1. monoclinic Cu₂SiTe₂Se in Cc, No. 9: r2SCAN+rVV10 average volume per atom 23.8 Å3/atom
2. orthorhombic LaTiO₃ in Pnma, No. 62: DFT (r2SCAN) average volume per atom 12.4 Å3/atom [measured: volume 12.52 Å³/atom (diffraction)]
3. monoclinic Nb₂Te in C2/m, No. 12: DFT (r2SCAN) average volume per atom 20.9 Å3/atom
4. trigonal SrMnTeO₆ in P312, No. 149: DFT (r2SCAN) average volume per atom 13.4 Å3/atom
5. orthorhombic SrCa₂Ag₄ in Immm, No. 71: DFT (r2SCAN) average volume per atom 26.8 Å3/atom
6. orthorhombic NiB₄O₇ in Cmcm, No. 63: r2SCAN+U average volume per atom 7.5 Å3/atom
7. cubic Bi₃ScO₆ in Ia3̄, No. 206: DFT (r2SCAN) average volume per atom 15.8 Å3/atom
8. tetragonal Sr₃TiO₅ in I4/mcm, No. 140: DFT (r2SCAN) average volume per atom 15.1 Å3/atom
9. tetragonal BaSrTi₂O₆ in P4mm, No. 99: r2SCANh average volume per atom 12.3 Å3/atom
10. Cu4HfTe4 in I-42m: r2SCAN+rVV10 average volume per atom 24.2 Å3/atom
11. rhombohedral Li₅PdZn in R3m, No. 160: DFT (r2SCAN) average volume per atom 15.2 Å3/atom
12. tetragonal Ag₄SiO₄ in P4₂/n, No. 86: DFT (r2SCAN) average volume per atom 14.5 Å3/atom [measured: volume 14.75 Å³/atom (diffraction)]
13. orthorhombic LiCoMnO₄ in Imma, No. 74: DFT (r2SCAN) average volume per atom 9.2 Å3/atom
14. Ti2Bi in I4/mmm: DFT (r2SCAN) average volume per atom 21.6 Å3/atom
15. rhombohedral La₃O₃S in R3̄, No. 148: DFT (r2SCAN) average volume per atom 21.1 Å3/atom
16. orthorhombic YCoGa₂ in Cmmm, No. 65: r2SCAN+rVV10 average volume per atom 17.8 Å3/atom